## tetragonal AlIn₂Sb₃ (space group I4̄m2), (100) slab, 4.6 Å film
PBEsol+D3(BJ) results
electron affinity: 3.6 eV

## α-germanium(II) selenide, two-dimensional (2D) nanosheet, 3 layers
LDA results
electron affinity: 3.9 eV
lab value: GeSe (Pnma): electron affinity = 4.27 eV (ionisation energy less the band gap)

## tetragonal ordered Ge₀.₅Si₀.₅O₂ (space group P4̄2₁m), (001) slab, 5.6 Å film
GGA-PBEsol results
electron affinity: 5.2 eV

## anticotunnite dicesium selenide, (001) slab, 5.3 Å film
LDA results
electron affinity: 1.3 eV

## orthorhombic hafnium(IV) oxide (HfO₂) (space group Pca2₁), (100) slab, 7.8 Å film
optB86b-vdW results
electron affinity: 3.3 eV
lab value: HfO2 (phase not stated): electron affinity = 2.7 eV

## rhombohedral CdPbSSe (space group R3m), (112̄0) slab, 6.1 Å film
GGA-PBEsol results
electron affinity: 3.2 eV

## GeO2, (001) film, about 7 Å thick
HSE06@PBE results
electron affinity: 6.2 eV

## α-quartz silicon(IV) oxide (space group P3₁21), (0001) slab, 5.5 Å film
PBEsol+D3(BJ) results
electron affinity: 5.0 eV
lab value: SiO2 (amorphous): electron affinity = 0.9 eV (298 K)

## orthorhombic CGeSi₂ (space group Pmn2₁), (100) slab, 6.9 Å film
LDA results
electron affinity: 4.7 eV

## Al2CO (space group P-6m2), (11-20) surface, 8.7 Å film
r²SCAN results
electron affinity: 2.6 eV

## AlIn₃N₆Sc₂, (010) surface slab, about 10 Å thick (on the ordered crystal's own axes)
LDA results
electron affinity: 3.9 eV

## WMoS2Se2 (space group Cm), sheet, 1 layer
LDA results
electron affinity: 4.0 eV

## InSb, (110) film, about 9 Å thick, with As for the outermost Sb
GGA-PBEsol results
electron affinity: 4.2 eV

## Al2NP (space group P3m1), (11-20) surface, 15.7 Å film
HSE results
electron affinity: 4.1 eV

## Ba₃GaN₃, (0001) surface slab, about 8 Å thick (on the ordered crystal's own axes)
r²SCAN results
electron affinity: 2.1 eV

## rhombohedral sodium bismuth disulfide (NaBiS₂) (space group R3̄m), (112̄0) slab, 6.1 Å film
HSE results
electron affinity: 3.9 eV

## InGaSSe (space group R3m), sheet, 1 layer
HSE03 results
electron affinity: 4.2 eV

## laurionite-type BrHOPb, (100) slab, 10.9 Å film
GGA-PBEsol results
electron affinity: 3.8 eV

## orthorhombic stannous sulfide (space group Pnma), (110) slab, 7.6 Å film
optB88-vdW results
electron affinity: 4.0 eV
lab value: SnS (Pnma): electron affinity = 3.65 eV (single crystal, 300 K, XPS and IPES)

## open-framework elemental silicon (Si24), (001) slab, 19.1 Å film, hydrogen-capped
GGA-PBEsol results
electron affinity: 3.9 eV

## monoclinic GeN₂OSi (space group Cc), (010) slab, 8.6 Å film
HSE06@PBE results
electron affinity: 3.9 eV

## wurtzite indium mononitride, (101̄0) slab, 6.1 Å film
HSEsol results
electron affinity: 4.4 eV
lab value: InN (P63mc): electron affinity = 5.8 eV (approximate value)

## trigonal ordered Mg₀.₅Cd₀.₅Te (space group P3m1), (112̄0) slab, 6.9 Å film
HSE06@PBE results
electron affinity: 3.1 eV

## trigonal BInPSb (space group P3m1), (112̄0) slab, 5.8 Å film
WC results
electron affinity: 4.6 eV

## BiInSe2Te (space group R3m), sheet, 1 layer
PBE+D3(BJ) results
electron affinity: 4.8 eV

## trigonal ordered Ga₀.₅Al₀.₅As (space group P3m1), (112̄0) slab, 4.0 Å film
GGA-PBE results
electron affinity: 3.8 eV

## orthorhombic HfS₄Sn (space group Imma), (110) slab, 7.7 Å film
optB88-vdW results
electron affinity: 5.5 eV

## AlN (space group F-43m), (110) surface, 15.5 Å film
HSE06@PBE results
electron affinity: 2.5 eV
lab value: AlN (P63mc): electron affinity = 1.9 eV

## hexagonal ordered InTe₀.₅Se₀.₅ (space group P6₃mc), two-dimensional (2D) nanosheet, 3 layers
rev-vdW-DF2 results
remark: doubtful
electron affinity: 4.6 eV

## trigonal ordered CdSe₀.₅Te₀.₅ (space group P3m1), (112̄0) slab, 13.3 Å film
HSE06@PBE results
electron affinity: 4.0 eV

## SnSiGe2 (space group P3m1), (11-20) surface, 6.2 Å film, hydrogen-capped
GGA-PBEsol results
electron affinity: 3.2 eV

## SnSiO4 (space group P21), (001) surface, 9.4 Å film
HSE06@PBE results
electron affinity: 5.3 eV